Calculated properties

Calculations on β-ZrNI with HSE06 yield a theoretical bandgap of 1.45 eV.

Calculations on HgWO4 (space group I41/a) with HSE06 yield a formation energy from the elements of -1.47 eV/atom. In experiments on HgWO4 (C2/c), the formation enthalpy is -937 kJ/mol, or -1.62 eV/atom (298 K).

Calculations on Sr2CrVO6 (space group Fm-3m) with HSE06 yield a theoretical bandgap of 1.95 eV.

Calculations on CsTlPdF6 (space group F-43m) with r2SCAN+rVV10 yield a volume per atom of 18.0 Å^3/atom.

Calculations on NaH (space group Fm-3m) with r2SCAN yield a volume per atom of 13.8 Å^3/atom. As measured, NaH (Fm-3m) has a volume of 14.53 Å³/atom (diffraction).

Calculations on Ta3Si2 (space group P4/mbm) (no spin) with PBE yield a volume per atom of 15.9 Å^3/atom.

With r2SCAN, we obtain for Y2NiIr6 (space group R-3m) a ρ_calc of 15.13 g/cm3, an energy relative to competing phases of -6 meV/atom, a cohesive energy of 6.77 eV/atom and a density of states at the Fermi energy of 0.86 per eV per atom.

Calculations on RbFeO2 (space group P212121) with r2SCAN yield a formation energy from the elements of -1.79 eV/atom.

With HSE06, we obtain for CsHgBr3 (space group P3121) a theoretical bandgap of 2.08 eV. In experiments on CsHgBr3 (trigonal noncentrosymmetric, P32), the band gap is 3.0 eV (powder, UV-vis diffuse reflectance).

With r2SCAN+rVV10, we obtain for EuIF (space group Pnma) a volume per atom of 26.4 Å^3/atom.

Calculations on Y4PtCd (space group F-43m) with r2SCAN yield a volume per atom of 26.9 Å^3/atom.

With r2SCAN, we obtain for SrPbMoO5 (space group C2/m) a net magnetization of 0.00 μ_B/atom.